Simulation summary

formula; symmetry; system; method; remark; result; lab value
Na2MgSn; P63/mmc; -; DFT-PBE; without LO-TO splitting; ω_max(Γ) 228 cm-1; -
Sr2PdO3; Immm; +1% uniaxial strain along [001]; DFT-r2SCAN; -; "a-axis length 3.528 Å; unit-cell edge length b 3.999 Å; c-axis lattice parameter 12.95 Å; crystallographic density D_x 5.990 g/cm3; mean NN distance 2.191 Å; shortest O–X distance (X in the first shell) 2.000 Å"; "Sr2PdO3 (orthorhombic Sr2CuO3 type, Immm): a = 3.978, b = 3.531, c = 12.824 Å (295 K, powder XRD, on the paper's own axes); unstrained Sr2PdO3 (Immm): density = 6.06 g/cm³ (X-ray density, X-ray powder diffraction)"
VSSe; P-6m2; +1% biaxial strain in the (0001) plane; PBE+D3(BJ); -; net magnetic moment μ 0.26 μ_B/atom; -
HgCdSTe; R3m, no. 160; -; DFT-r2SCAN; -; cell volume per atom 30.5 Å³/atom; -
WZrC₂; P6̄m2, no. 187; +1.2% biaxial strain in the (0001) plane; DFT-r2SCAN; -; cell volume per atom 12.0 Å³/atom; -
Ag6GaSn; Pmm2; +3% biaxial strain in the (001) plane; DFT (LDA); -; near-Fermi-level density of states (DOS, window half-width ≈ 0.2 eV) 0.284 states/eV per atom; -
Nb₃Ta; Fm3̄m, no. 225; +2% biaxial strain in the (001) plane; DFT (LDA); -; "near-Fermi-level density of states (DOS, window half-width ≈ 0.2 eV) 1.467 states/eV per atom; average Fermi velocity 5.171 10⁵ m/s"; -
yttrium phosphide (YP); Fm3̄m, no. 225; -; DFT (LDA); -; "near-Fermi-level density of states (DOS, window half-width ≈ 0.2 eV) 0.118 states/eV per atom; arithmetic mean of the Voigt and Reuss shear moduli 65.50 GPa; isotropic Young's modulus in the Voigt–Reuss–Hill (VRH) scheme 160.3 GPa; C11 236.7 GPa; C12 26.54 GPa; C44 47.26 GPa"; -
LaMnCu; Imma; -; AM05; not the ground state; "near-Fermi-level density of states (DOS, window half-width ≈ 0.2 eV) 1.301 states/eV per atom; DOS spin polarization near E_F -37.16 %; largest single-site spin moment (m_max) 3.132 μB"; -
GaIn₂As₃; P3m1, no. 156; +1.5% biaxial strain in the (0001) plane; PET-OMat-S+D3(BJ) (machine-learned potential); -; lowest zone-center optical phonon frequency (negative if imaginary) 38.01 cm-1; -
Al₂Ga₂As₃Sb; Pm, no. 6; -; WC; -; computed direct gap E_g,dir 0.531 eV; -
ZnCdSSe; Pmm2, no. 25; -; DFT (LDA); -; cell volume per atom 23.2 Å³/atom; -
Li2SnPbI6; P4/m; -; PET-OMAD-S (machine-learned potential); -; lowest zone-center optical phonon frequency (negative if imaginary) -191.0 cm-1; -
NbLiNCl; P6̄m2, no. 187; +2.4% biaxial strain in the (0001) plane, other dimensions held; PBE+D3(BJ); -; "near-Fermi-level density of states (DOS, window half-width ≈ 0.2 eV) 0.557 states/eV per atom; strain energy 15.43 meV/atom; half-trace of the in-plane stress tensor (compression negative) 7.716 GPa"; -
zinc sulfide (ZnS); P3m1, no. 156; -; PET-OMat-S (machine-learned potential); -; ΔE_f -0.82 eV/atom; ZnS (zinc blende, F-43m): formation enthalpy = -203 kJ/mol (298 K)
AlGaP₂; Pmc2₁, no. 26; -1.2% uniaxial strain along [001]; DFT-PBE; -; "reciprocal of the direction-averaged inverse hole effective mass 0.372 m_e; strain energy 1.540 meV/atom; tension-positive uniaxial stress -1.932 GPa"; -
Sn₃SiGe₄; Cm, no. 8; +1% biaxial strain in the (001) plane; GFN1-xTB (tight binding); -; cell volume per atom 27.1 Å³/atom; -
MgBe₃; P6̄m2, no. 187; -; DFT-PBEsol; -; cell volume per atom 11.5 Å³/atom; -
WMoS4; P-6m2; -; DFT (LDA); doubtful: it includes the strain energy of another functional's geometry; ΔE_f -1.06 eV/atom; -
WTaTi₂N₄; P3m1, no. 156; -; DFT-PBEsol; -; "a-axis length 2.878 Å; c-axis lattice parameter 11.10 Å; crystallographic density D_x 10.78 g/cm3; mean NN distance 2.137 Å; shortest N–X distance (X in the first shell) 2.115 Å; maximum first-shell bond length around nitrogen 2.232 Å"; -
FeCoO2; P3m1; -; DFT-PBEsol; -; "a-axis length 3.057 Å; c-axis lattice parameter 13.79 Å; crystallographic density D_x 6.554 g/cm3; mean NN distance 2.096 Å"; -
Au₃Co₃Fe₂; P4mm, no. 99; -; DFT-PBEsol; -; ΔE_f 0.12 eV/atom; -
NbMo₂TiO₈; Cmm2, no. 35; on the lattice of TiV2NbO8; DFT-PBE; -; "mean NN distance 1.925 Å; ⟨d⟩ from the Mo site to its 6 NNs 1.986 Å"; -
Ni₅Cr₂Ag₅O₁₂; C2, no. 5; -; PBE+U; -; largest single-site spin moment (m_max) 2.970 μB; -
WHf3O8; Cmmm; -; WC; doubtful: the average over energy may be far from the value at the Fermi level itself, and can even change the other way; near-Fermi-level density of states (DOS, window half-width ≈ 0.4 eV) 0.505 states/eV per atom; -
LaGeAlTiO₆; F4̄3m, no. 216; -; DFT-PBEsol; -; electron effective mass 0.43 m_e; -
TiZrBa₂O₆; P4/mmm, no. 123; +1% biaxial strain in the (110) plane; DFT-r2SCAN; -; "a-axis length 5.796 Å; c-axis lattice parameter 4.168 Å; crystallographic density D_x 6.046 g/cm3; mean NN distance 2.195 Å; shortest Ti–X distance (X in the first shell) 1.965 Å; maximum first-shell bond length around titanium 2.084 Å"; -
Ni₃Rh₄Fe₇; Pm, no. 6; -; RPBE; -; net magnetic moment μ 1.51 μ_B/atom; -
Al₂GaN₃; Cm, no. 8; -; DFT-PBE; -; reciprocal of the direction-averaged inverse hole effective mass 0.629 m_e; -
Sr2FeTl2O6; I4/mmm; -; PBE+U; -; net magnetic moment μ 0.00 μ_B/atom; -
natrite (sodium carbonate); -; -; DFT-PBEsol; -; cell volume per atom 11.4 Å³/atom; volume = 11.39 Å³/atom (110 K, diffraction)
Al₂Nb; I4/mmm, no. 139; on the lattice of MoAl2; DFT-PBE; -; "near-Fermi-level density of states (DOS, window half-width ≈ 0.2 eV) 1.046 states/eV per atom; average Fermi velocity 3.313 10⁵ m/s"; -